Compound; Space group; System; Method; Calculated band gap [eV]; experimental value
hafnium zirconium titanium oxide HfZrTi2O8; Cm; -; B3LYP; 4.5; -
intermetallic Mo12IrRhNi2; Fm-3; -; PBE; 0.0; -
zinc cadmium selenide ZnCd3Se4; P-43m; -; PBE+D3(BJ); 0.9; -
Cd2SSe; R3m; -; HSE06@PBE; 1.4; -
Nb2AsPO10; P-4m2; -; r2SCAN; 3.6; -
hexagonal close-packed La(10-10) surface; -; film thickness 9.5 Å; revPBE+D3(BJ); 0.0; bulk La (fcc, Fm-3m): band gap 0 eV (a metal, no gap)
TlGaTe2; I4/mcm; (101) surface, 7.9 Å film; HSE06@PBE; 1.3; bulk TlGaTe2 (I4/mcm): band gap 1.2 eV (indirect)
Sb2Se2Te; R3m; sheet, 3 layers; GLLB-SC; 0.2; -
InGaPAs; Cm; (010) surface, 10.3 Å film; HSE06@PBE; 1.7; -
zirconium tantalum carbide ZrTa2C3; Immm; (001) surface, film thickness 14.5 Å; AM05; 0.0; -
intermetallic TiMo5; P4/mmm; -; WC; 0.0; -
barium calcium tantalum oxide Ba2CaTa3O9; P-3m1; -; PBEsol; 0.0; -
zincblende SiGe; F-43m; -; PBEsol; 0.5; Si0.5Ge0.5 (alloy, amorphous): optical gap 1.45 eV (film, hydrogenated a-Si,Ge:H, about 50 at.% Ge, glow discharge, Tauc plot)
intermetallic HgPb2Sn(010) surface; Cm; film thickness 6.8 Å; PBE; 0.0; -
copper tantalum sulfide CuTaS3; Pnma; (001) surface, film thickness 5.8 Å; HSE06; 1.3; CuTaS3 (Pnma): optical gap 1.0 eV (roughly, at an unstated temperature, by diffuse reflectance, on a powder)
SrBiS2F; P4/nmm; -; r²SCAN+rVV10; 1.0; band gap 1.07 eV (tetragonal layered, powder, optical absorption)